{"formula": "InCl3", "sg": "C2/m", "xc": "PBE0", "cell length a [Å]": 6.516, "unit-cell parameter b [Å]": 11.283, "c [Å]": 7.095, "β [degrees]": 106.23, "experiment": "a = 6.415, b = 11.09, c = 6.292 Å (229.99 K, X-ray diffraction, on the paper's own axes)"}
{"formula": "CsMnBr3", "sg": "P63/mmc", "xc": "r2SCANh", "cell length a [Å]": 7.692, "c [Å]": 6.483, "experiment": "a = 7.618 Å (CsNiCl3 type)"}
{"formula": "SrNa₂GeS₄", "sg": "R3c", "xc": "SCAN", "cell length a [Å]": 23.522, "c [Å]": 6.915, "experiment": "a = 23.543, c = 6.946 Å (296 K, diffraction)"}
{"formula": "Mo₂BC", "sg": "Cmcm", "xc": "vdW-DF3-opt2", "cell length a [Å]": 3.092, "unit-cell parameter b [Å]": 17.445, "c [Å]": 3.061}
{"formula": "LiClO₄", "sg": "Pnma", "xc": "vdW-DF2", "cell length a [Å]": 8.793, "unit-cell parameter b [Å]": 6.889, "c [Å]": 4.901, "experiment": "a = 8.657, b = 6.913, c = 4.832 Å (diffraction, on the paper's own axes)"}
{"formula": "Zn3As2", "sg": "P42/nmc", "xc": "OFR2", "cell length a [Å]": 8.268, "c [Å]": 11.646, "experiment": "a = 8.34, c = 11.78 Å (D5_9 type)"}
{"formula": "ZrLa₂S₅", "sg": "Pnma", "xc": "PBE+D3", "cell length a [Å]": 11.339, "unit-cell parameter b [Å]": 8.196, "c [Å]": 7.326, "experiment": "a = 11.478, b = 8.201, c = 7.38 Å (100 K, diffraction, on the paper's own axes)"}
{"formula": "TbMnO3", "sg": "Pnma", "xc": "LDA", "cell length a [Å]": 5.696, "unit-cell parameter b [Å]": 7.244, "c [Å]": 5.130, "experiment": "a = 5.838 Å (295 K, neutron diffraction, on the paper's own axes)"}